LaW2Si2C (P4/mmm) by rVV10 => average volume per atom 17 Å³/atom
rhombohedral BaO3Ti (R3m, rhombohedral), ε_[1-100] = -0.8%, uniaxial by DFT (r2SCAN) => average volume per atom 13 Å³/atom; vs experiment: unstrained BaO3Ti (R3m): volume 12.84 Å³/atom (diffraction)